Formula	Space group	Case	Method	Result	lab value
Rb2LiAlH6	Fm-3m	(110) facet, 5.6 Å film	r²SCAN+D4+SOC	valence band maximum below the vacuum level 4.22 eV	-
Hg3Zn4Te7	Cm	Cd substituting for Zn (site 4 of 4), 1 in 12	HSE	calculated widest DOS gap near the Fermi level EF 0.879 eV; calculated HOMO-LUMO energy gap ΔEHL 0.879 eV	-
ZrTiCu2Si4	P4mm	neutral copper on the zirconium site, 32-atom cell	r²SCAN	average outward breathing displacement of the defect's nearest neighbours 0.004 Å; maximum host-atom displacement Δr_max 0.078 Å	-
Na2MnSiSe4	P-4	neutral Mn vacancy (site 2 of 2), 32-atom cell	RS-DDH	calculated widest DOS gap near the Fermi level EF 2.144 eV; calculated HOMO-LUMO energy gap ΔEHL 0.945 eV; total spin moment per cell 5 μB; maximum site-projected spin moment 4.539 μB	-
Ba2SrB2O6	C2/m	-	HSE	average volume per atom 14.8 Å3/atom	-
Mn3Si	Fm-3m	-	LDA	electronic density of states near the Fermi level (within about 0.4 eV) 1.087 states/eV per atom; electron spin polarization in an energy window around EF 43.94 %; maximum site-projected spin moment 1.652 μB	ordered moment = 0.19 μB (single crystal, for Mn, single-crystal neutron diffraction)
BaSrIn2I6	R3	-	SevenNet-l3i5 (machine-learned potential)	average volume per atom 52.1 Å3/atom	-
HfZr3Pd4Cu4In4	P-43m	-	r²SCAN	ΔEf -0.52 eV per atom	-